First-principles data

MACE-MPA-0 (machine-learned potential) run on TiTaAlC (space group #164), ordered P-3m1 structure with 0% unlike-atom pairs finished: mean atomic volume = 14.1 Å^3/atom
PBEsol run on rhombohedral GeSe finished: mean atomic volume = 22.6 Å^3/atom [experiment: GeSe (Pnma): volume 22.91 Å³/atom (diffraction)]
PET-OMat-S (machine-learned potential) run on FeNi (space group P3m1) finished: mean atomic volume = 11.2 Å^3/atom [experiment: FeNi (P4/mmm): volume 11.49 Å³/atom (diffraction)]
rev-vdW-DF2 run on CuSnO2 (space group #129) finished: mean atomic volume = 14.7 Å^3/atom